First-principles data

| Crystal | Symmetry | Theory | Remark | K_0 [GPa] | experiment |
|---|---|---|---|---|---|
| ordered GaP0.5As0.5 | Pmc2_1, No. 26 | MACE-MPA-0 (machine-learned potential) | - | 78 | - |
| barium niobium rhodium oxide (BaNbRhO6) | P312, No. 149 | DFT-PBEsol | - | 93 | - |
| rock-salt NbC | Fm-3m | PET-OMat-S (machine-learned potential) | - | 283 | bulk modulus 281 GPa (powder, synchrotron X-ray diffraction in a diamond anvil cell to 38 GPa) |
| LuGe | P21/m | DFT (r2SCAN) | - | 91 | - |
| InSb5Se4Te5 | Cm, No. 8 | MACE-MPA-0+D3(BJ) (machine-learned potential) | - | 32 | - |
| KRbZrCl4Br2 | I-4 | MACE-MPA-0 (machine-learned potential) | - | 5 | - |
| cobalt magnesium silicide (Co2MgSi) | Immm, No. 71 | DFT (r2SCAN) | - | 187 | - |
| ordered Ba0.5Sr0.5Ca2P2 | C2/m, No. 12 | DFT-PBEsol | doubtful: it relaxed to a cell whose proportions differ from the given one's by over 8% | 43 | - |
| ordered Cs0.5Rb0.5CaH3 | Fm-3m, No. 225 | HSEsol | - | 26 | - |
| Ti3Cu2 intermetallic | I4/mmm, No. 139 | PET-MAD-S 1.6 (machine-learned potential) | - | 118 | - |
| TaCuZn2 intermetallic | P4/mmm, No. 123 | MACE-MPA-0 (machine-learned potential) | - | 141 | - |
| ordered WAl0.5Ga0.5Se4 | Cm, No. 8 | DFT (r2SCAN) | - | 56 | - |
| Ag2Al8Cu2Ni3Pt | Fmm2, No. 42 | PET-OMat-S (machine-learned potential) | - | 116 | - |
| MoRh2Al | P4/mmm | MACE-MPA-0 (machine-learned potential) | - | 244 | - |
| strontium calcium oxide (Sr5CaO6) | C2/m, No. 12 | DFT-PBEsol | - | 96 | - |
| Ge2PdPt2SiTi3 | Amm2, No. 38 | PET-OMat-S (machine-learned potential) | - | 164 | - |
| Fe2Co3Pt2 intermetallic | C2/m, No. 12 | PET-OMat-S (machine-learned potential) | - | 134 | - |
| Sc2IrAl intermetallic | P4/mmm, No. 123 | BEEF-vdW | - | 107 | - |
| BaBiCaCdP | Cmc2_1, No. 36 | SevenNet-0 (machine-learned potential) | - | 31 | - |
| La2Zn2CdGa2 intermetallic | C2/m, No. 12 | DFT-PBEsol | - | 66 | - |
| Ba2Ga2Ge2PbPt2Sn | C2, No. 5 | DFT-PBEsol | - | 72 | - |
| Co7Ga3 | C2/m | DFT (r2SCAN) | doubtful | 184 | - |
| Pt7Cu5 intermetallic | C2/m, No. 12 | PET-OMat-S (machine-learned potential) | - | 197 | - |
| InGa3N2Sb2 | C2 | PET-OMat-S (machine-learned potential) | - | 78 | - |